Crystal	Space group	System	measured	Functional	Remark	Theoretical bandgap [eV]
Cd3HgZnTe5	Cm, monoclinic	(0 1 0) face, t_film = 4.5 Å	-	PBE0@PBE	-	3.28
CoAg2Cu	P4mm, tetragonal	(1 1 0) face, t_film = 7.7 Å	-	GGA-PBEsol	-	0.00
Mg4ZnO5	Immm, orthorhombic	-	-	HSE06@PBE	-	5.20
SnSb2Te4	R-3m	sheet, 1 layer	-	HSEsol	-	0.79
olivine LiFeAsO4	Pnma, orthorhombic	-	-	WC	not the ground state; doubtful: the gap is so narrow that the bands may be crossed or inverted	0.05
NiFe	P-6m2, hexagonal	(11-20) face, t_film = 4.9 Å	-	optB88-vdW	-	0.00
GeP	-	isolated sheet	-	GLLB-SC	-	2.49
InSe	Pnnm	-	InSe (hexagonal): band gap 1.32 eV (30 K)	WC	-	0.24
WMo2C3	P-6m2, hexagonal	(11-20) face, t_film = 4.3 Å	-	GGA-PBE	-	0.00
MgO	-	thin film exposing the (001) face, about 8 Å thick, with zinc in place of the outermost magnesium	-	HSE06@PBE	-	3.11
CdZnSSe	R3m, rhombohedral	(11-20) face, t_film = 6.1 Å	Cd0.5Zn0.5S0.5Se0.5 (wurtzite, P63mc): band gap 2.43 eV (film, 300 K, optical transmission)	HSE06@PBE	-	2.65
BiSbS3	R3m, rhombohedral	isolated sheet, number of layers: 2	-	LDA	-	0.52
ZrTi3S8	Cmmm, orthorhombic	-	-	PBE+U	doubtful: so small a gap may close between the k-points	0.05
BeBrCl	Ima2, orthorhombic	-	-	GW (G₀W₀@PBEsol)	-	8.26
cubic CsO4Cl	F-43m	-	-	PBE0@PBE	doubtful: the cell's symmetry or starting geometry may have kept it from a lower structure	7.98
α-CsCl	Pm-3m	-	band gap 8.3 eV	HSE06@PBE	-	6.64
Cd2SSe	Pmn21, orthorhombic	(1 0 0) face, t_film = 4.2 Å	-	GGA-PBEsol	-	1.98
rhombohedral K2Sn2O3	-	-	-	GGA-PBE	-	1.23
Y2TaNbO8	P2	-	-	HSE06@PBE	-	5.56
R-Nb2O5	C2/m, monoclinic	-	Nb2O5 (phase not stated): band gap 3.4 eV (approximate)	HSE06@PBE	-	4.16
HfSSe	-	sheet	-	HSE	-	1.56
SrGa4	I4/mmm, tetragonal	(1 0 0) face, t_film = 6.6 Å	-	PBE+D3(BJ)	-	0.00
AlTaO4	C2/m, monoclinic	(1 1 0) face, t_film = 3.6 Å	-	GGA-PBE	-	4.18
NiSiAs	F-43m, cubic	-	-	GGA-PBEsol	-	0.00